Compound	Symmetry	Case	observed	Functional	Remark	Result
PdAuIn$_4$	P4/mmm, #123	-	-	PET-OMat-S (machine-learned potential)	-	bulk modulus B 56 GPa
In$_3$Ga$_2$As$_3$Sb$_2$	Imm2, #44	-	-	MACE-MPA-0 (machine-learned potential)	-	V/N 30 Å³/atom
ZrS	F$\bar{4}$3m, #216	-	-	RPA@r2SCAN	doubtful: it includes the strain energy of another functional's geometry	E$_f$ -1.1 eV/atom
Ta5Pb	Cmmm	-	-	DFT (PBEsol)	without LO-TO splitting	maximum zone-center phonon frequency (no LO-TO splitting) 192 cm⁻¹
HfNiAgAl	F-43m	-	-	SevenNet-0 (machine-learned potential)	-	lowest optical phonon frequency at Γ (imaginary shown as negative) 102.6 cm⁻¹
MgTe	R3m, #160	-	MgTe (F-43m): band gap = 3.6 eV	HSE06 hybrid DFT	-	theoretical lowest direct band-gap energy E$_{dir}$ 3.301 eV; Voigt–Reuss–Hill shear modulus 13.25 GPa; modulus of elasticity (Hill average) 35.52 GPa; C11 56.32 GPa; C12 29.90 GPa; C13 24.99 GPa
Co$_3$NiAl$_4$	P3m1, #156	-	-	DFT-LDA	-	net magnetic moment μ 0.4 μB per atom
VCrMnGe	F$\bar{4}$3m, #216	ε_[110] = -1.2%, uniaxial	-	r2SCAN-L	doubtful	near-Fermi-level density of states (DOS, window half-width ≈ 0.2 eV) 0.644 states/eV per atom; average v$_F$ 2.160 10⁵ m/s; spin polarization near the Fermi level -94.44 %; maximum atom-resolved spin moment 1.562 μ_B
Sn$_2$Pb$_3$Se$_3$Te$_2$	R$\bar{3}$m, #166	-	-	r2SCAN-L	doubtful: it includes the strain energy of another functional's geometry	E$_f$ -0.5 eV/atom
ScBi3Se2Te4	Imm2	-	-	r2SCAN meta-GGA	-	near-Fermi-level density of states (DOS, window half-width ≈ 0.2 eV) 0.470 states/eV per atom
Zr2N2O	C2/m	+3% biaxial strain in the (100) plane	-	r2SCAN meta-GGA	-	V/N 12 Å³/atom
TaAu5	Cmmm	-	-	HSE06 hybrid DFT	-	theoretical electronic band gap 0.0 eV
PdNi3Au3In5	P3m1	-	-	DFT-LDA	-	V/N 18 Å³/atom
MoCo	Pnma, #62	-	-	optB88-vdW	-	near-Fermi-level density of states (DOS, window half-width ≈ 0.2 eV) 1.170 states/eV per atom
Ni3Si	Fm-3m	-	-	MACE-MPA-0 (machine-learned potential)	doubtful: the cell is unstable against strain in DFT	C11 190.3 GPa; C12 218.8 GPa; C44 115.0 GPa
beta-PbO$_2$	P4$_2$/mnm, #136	+1% isotropic strain within the (001) plane	unstrained PbO2 (plattnerite, rutile type, P42/mnm): refractive index = 2.3 (at 589 nm, mean)	r2SCAN meta-GGA	-	optical reflectivity at a wavelength of 589 nm 19.68 %; refractive index at 589 nm 2.418; optical constant k at λ = 589 nm 0.599; refractive index at 193 nm 1.679; optical constant k at λ = 193 nm 0.823